Calculated properties

crystal	space group	expt.	theory	average volume per atom [A^3/atom]
GdNi	Cmcm	volume = 20.66 Å³/atom (diffraction)	RPBE	21.5